Simulation summary

At the PBEsol level, monoclinic indium germanate shows a volume of 13.0 A^3/atom. Experiment gives In2Ge2O7 (C2/m) a volume of 12.54 Å³/atom (diffraction). At the PBE level, GeHf5N8 (Pm) (remark: doubtful) shows an electron effective mass of 0.45 m_e.